DFT results

Crystal; Symmetry; System; Method; Remark; Result; expt.
lithium strontium antimonide Li₄SrSb₂; R3̄m, No. 166; -; GGA-PBEsol; -; "frequency of the lowest Γ-point optical mode (negative values denote imaginary frequencies) 65.15 cm⁻¹; ε_∞ (isotropic average) 9.514; long-wavelength refractive index n_∞ averaged over polarisation directions 3.084"; -
Rh2As2SeS; P21; -; TASK; doubtful; harmonic average of the effective mass of holes over crystal directions 0.380 m₀; -
Ca1 La1 Se1 Te1; R3m, No. 160; -; r2SCAN meta-GGA; -; "D(E) averaged from about 0.2 eV below to about 0.2 eV above E_F 0.460 states/eV per atom; mean carrier speed at the Fermi energy 4.935 10⁵ m/s; orientationally averaged unscreened plasma frequency 3.425 eV; free-carrier plasma energy in the ab plane 3.628 eV; free-carrier plasma energy in the c direction 2.977 eV; direction-averaged ρλ 22.76 10⁻¹⁶ Ω m²"; -
C40 vanadium disilicide; P6₂22, No. 180; -1% (112̄0) biaxial strain; MACE-MPA-0 (machine-learned potential); -; "elastic strain energy 4.217 meV atom⁻¹; ⟨σ_∥⟩ (tension positive) -5.489 GPa"; -
V-Au compound V₃Au₅; Amm2, No. 38; lattice parameters set to V₃Ir₅ values; r2SCAN meta-GGA; doubtful; net magnetic moment μ 0.3 μB/atom; -
Ba-La-Au-Sn compound BaLaAu₂Sn₂; P3̄m1, No. 164; -; GGA-PBEsol; -; formation enthalpy -0.8 eV atom⁻¹; -
Zr-Ru-Rh-Zn compound ZrRuRhZn; Pmmm, No. 47; -; HSE06 hybrid DFT; -; formation enthalpy -0.7 eV atom⁻¹; -
chalcopyrite cadmium silicon phosphide; -; -; r2SCAN meta-GGA; -; "frequency of the lowest Γ-point optical mode (negative values denote imaginary frequencies) 69.37 cm⁻¹; ε_∞ (isotropic average) 9.607; long-wavelength refractive index n_∞ averaged over polarisation directions 3.100"; refractive index 3.11 (at 1064 nm, along c, quoted index for the pump beam)
GeSi7; P3m1; -1.5% biaxial strain in the (10-10) plane, other dimensions held; GFN1-xTB (tight binding); -; "elastic strain energy 6.606 meV atom⁻¹; ⟨σ_∥⟩ (tension positive) -3.299 GPa"; -
V-Cr compound V₃Cr; Fm3̄m, No. 225; -; vdW-DF3-opt2; -; V/N 13 Å^3/atom; -
Cd1 Se1 Sn1 Te1; P4mm, No. 99; -; HSE06 hybrid DFT; -; computed VBM–CBM gap 0.0 eV; -
CaNi3Al2; P6/mmm; -; HSE06 hybrid DFT; -; formation enthalpy -0.5 eV atom⁻¹; -
cesium lanthanum silver bromide Cs₂LaAgBr₆; Fm3̄m, No. 225; -; GGA-PBEsol; without LO-TO splitting; highest-frequency Γ mode without LO–TO splitting 182 cm⁻¹; -
CsKSe; P42/mmc; -; PET-OMat-S (machine-learned potential); without LO-TO splitting; highest-frequency Γ mode without LO–TO splitting 113 cm⁻¹; -
gallium gold antimonide GaAu₂Sb; R3̄m, No. 166; -; r2SCAN meta-GGA; -; formation enthalpy -0.1 eV atom⁻¹; -
wurtzite cadmium oxide; P6₃mc, No. 186; -; B3LYP; -; computed VBM–CBM gap 1.4 eV; CdO (rocksalt, Fm-3m): band gap 0.84 eV (300 K, indirect)
ordered Sc₀.₇₅In₀.₂₅N; Cmmm, No. 65; +4.5% (001) biaxial strain; GGA-PBEsol; -; V/N 12 Å^3/atom; -
2H-germanium; -; -1.2% (112̄0) biaxial strain; Tersoff (force field); without LO-TO splitting; highest-frequency Γ mode without LO–TO splitting 341 cm⁻¹; unstrained Ge (4-layer polytype, P63/mmc): highest zone-centre phonon 299 cm⁻¹ (powder, Raman)
Ta2NbSb; P42/mmc; -; SCAN; -; D(E) averaged from about 0.2 eV below to about 0.2 eV above E_F 0.470 states/eV per atom; -
B2 Co1 N2 Ni1 Y2; P4̄m2, No. 115; -; TPSS; -; V/N 11 Å^3/atom; -
Mg2Cu3Bi; R-3m; -; r2SCAN meta-GGA; without LO-TO splitting; highest-frequency Γ mode without LO–TO splitting 279 cm⁻¹; -
MgO; Fm-3m; -; GW (G0W0 from HSE06); -; computed VBM–CBM gap 8.0 eV; band gap 7.7 eV (approximate)
SnGe2; P-3m1; +1% biaxial strain in the (0001) plane, other dimensions held; rVV10; -; D(E) averaged from about 0.2 eV below to about 0.2 eV above E_F 0.071 states/eV per atom; -
Au-Pd compound AuPd; P6̄m2, No. 187; -; GGA-PBEsol; doubtful; ρ 15.94 g/cm³; -